Calculated properties

When C6H8N8O8 (C2/m) at ambient pressure is measured, the volume is 9.69 Å³/atom (294 K, diffraction). Calculations on monoclinic C$_6$H$_8$N$_8$O$_8$ [C2/m] (at 3 GPa) with HSE06+D3 yield a mean atomic volume of 9 Å^3/atom. Calculations on tetragonal LuOI (lutetium oxyiodide) [P4/nmm] (on the lattice of NpOI) with rVV10 yield a C$_{33}$ of 23.30 GPa, a C$_{44}$ of 8.02 GPa and a Poisson's ratio ν$_H$ in the Hill approximation of 0.200. With DFT-LDA, we obtain for monoclinic ordered Si$_{0.5}$Ge$_{0.25}$Sn$_{0.25}$ [P2/m] a mean atomic volume of 23 Å^3/atom. Calculations on tetragonal MgZrIrCo [P4/nmm] with r2SCAN meta-GGA (remark: doubtful) yield an E − E(F$\bar{4}$3m ordering) of -13.64 meV per atom. As measured, Cu2NiSn (Fm-3m) at ambient pressure has a volume of 13.26 Å³/atom (diffraction). Calculations on rhombohedral Cu$_2$NiSn [R3m] (at 5 GPa) with DFT (PBEsol) yield a mean atomic volume of 13 Å^3/atom. With MACE-MPA-0 (machine-learned potential), we obtain for rhombohedral RuCo$_2$Ni$_2$Si$_{10}$ [R3m] a formation energy from the elements of -0.4 eV atom⁻¹. With rev-vdW-DF2, we obtain for Ga7PAs6 [R3m] a m$_h$* (harmonic average over directions) of 0.075 m0. Calculations on tetragonal Ba$_4$Zr$_3$TiO$_{12}$ [P4/mmm] (at 8 GPa) with r2SCAN meta-GGA (remark: doubtful) yield a m$_h$* (harmonic average over directions) of 1.429 m0. Calculations on monoclinic In$_2$Ga$_2$STe$_5$ [Cm] (+4.5% biaxial strain in the (100) plane) with r2SCAN meta-GGA yield a total energy per atom referenced to zero strain of 22.16 meV per atom and a ⟨σ$_∥$⟩ (tension positive) of 2.234 GPa. Calculations on trigonal MgAl$_2$SnO$_6$ [P$\bar{3}$m1] (at 4.5 GPa) with r²SCANh yield a theoretical bandgap of 1.6 eV. Calculations on orthorhombic Ba$_7$Y$_3$O$_2$ [Cmmm] with DFT (PBEsol) yield an a-axis lattice constant of 5.437 Å, a b of 27.97 Å, a c-axis length of 5.576 Å, a density of 4.935 g cm⁻³ and an average nearest-neighbor distance ⟨d$_{NN}$⟩ of 2.947 Å. In experiments on U (Im-3m), a = 3.524 Å (γ, A2, high-temperature phase) and the density is 18060 kg/m³ (γ (bcc), stable above 774 C). Calculations on U [Im-3m] with r2SCAN meta-GGA yield an a-axis lattice constant of 3.404 Å, a density of 20.05 g cm⁻³ and an average nearest-neighbor distance ⟨d$_{NN}$⟩ of 2.948 Å. Experimentally, unstrained WB (I41/amd) has a band gap of 0 eV (a metal, no gap). With DFT (PBEsol), we obtain for alpha-tungsten monoboride (-0.5% biaxial strain in the (110) plane) a theoretical bandgap of 0.0 eV. Calculations on orthorhombic InB$_3$N$_3$P [Amm2] with vdW-DF3-opt2 yield an average DOS within approximately ±0.2 eV of the Fermi level of 0.325 states/eV per atom. With DFT (PBEsol), we obtain for BaSb4O6 [P4/mmm] (on the lattice of BaV4O6) a C$_{33}$ of 620.6 GPa, a C$_{44}$ of 66.76 GPa, a Poisson's ratio ν$_H$ in the Hill approximation of 0.391, an isotropic aggregate V$_P$ of 7.844 km s⁻¹, an aggregate shear-wave velocity V$_S$ of 3.316 km s⁻¹ and a θ$_D$ from elastic constants of 506.1 K. With r2SCAN meta-GGA, we obtain for trigonal NaCu$_2$LaAs$_2$ [P$\bar{3}$m1] (on the lattice of NaCu2LaP2) an average DOS within approximately ±0.2 eV of the Fermi level of 0.130 states/eV per atom. With GAM, we obtain for orthorhombic Ta$_5$Ru [Cmmm] an average DOS within approximately ±0.2 eV of the Fermi level of 0.841 states/eV per atom. Calculations on rhombohedral Mn$_3$Sn$_2$O$_2$ [R$\bar{3}$m] with DFT (PBEsol) yield a formation energy from the elements of -0.7 eV atom⁻¹. Calculations on monoclinic BeZnSi$_2$As$_4$ [C2] with mBEEF (remark: doubtful: it includes the strain energy of another functional's geometry) yield an E − E(I$\bar{4}$ ordering) of 0.425 meV per atom. With DFT-LDA, we obtain for VMoF6 [R-3] a max. atomic spin moment m$_s$ of 2.241 μ_B. Calculations on tetragonal Pd$_5$PbP [P4/mmm] with PET-OMAD-S (machine-learned potential) (remark: without LO-TO splitting) yield a highest optical phonon frequency at Γ of 318 cm⁻¹. With r2SCAN meta-GGA, we obtain for monoclinic HfSi$_4$C$_4$Sn [Cm] an a-axis lattice constant of 10.26 Å, a b of 3.158 Å, a c-axis length of 8.608 Å, a density of 5.451 g cm⁻³, an average nearest-neighbor distance ⟨d$_{NN}$⟩ of 1.935 Å and a lattice angle β of the conventional cell of 90.03 deg. Calculations on monoclinic CsBe$_4$As$_2$P [C2/m] with PBEsol+SOC yield an average DOS within approximately ±0.2 eV of the Fermi level of 0.057 states/eV per atom. Measurements on unstrained ZnS (15-layer polytype, R3m) find a volume of 19.85 Å³/atom (diffraction). Calculations on 15R-zinc sulfide (+1.5% uniaxial strain along [0001]) with PET-OMat-S (machine-learned potential) yield a mean atomic volume of 20 Å^3/atom.